Calculated properties

rigid-ion Morse (force field) gives BaO6SrTi2 (space group Fm-3m) (uniaxial strain ∥ [111]: +1.5%) a lowest optical-branch frequency at the BZ center (negative for an imaginary mode) of 124.0 1/cm.

SevenNet-l3i5 (machine-learned potential) gives LuInGa2O6 (space group P-3m1) a polycrystalline shear modulus in the Voigt-Reuss-Hill approximation of 73.16 GPa, an E_Hill of 191.5 GPa, an elastic stiffness constant C11 of 250.1 GPa, an elastic stiffness constant C12 of 123.4 GPa, an elastic stiffness constant C13 of 127.8 GPa and an elastic stiffness constant C33 of 245.4 GPa.

r²SCAN+D4 predicts that zinc-blende AsIn (remark: without LO-TO splitting) has a maximum zone-center phonon frequency (no LO-TO splitting) of 213 1/cm. When it is measured, the highest zone-centre phonon is 217.3 cm⁻¹ (zinc blende, 300 K, Raman).

RPBE predicts that B2 NiTi (space group Pm-3m) has an enthalpy of formation of -0.34 eV per atom. Experimentally, it has a formation enthalpy of -62.19 kJ/mol, or -0.3223 eV/atom (solution calorimetry in liquid Al).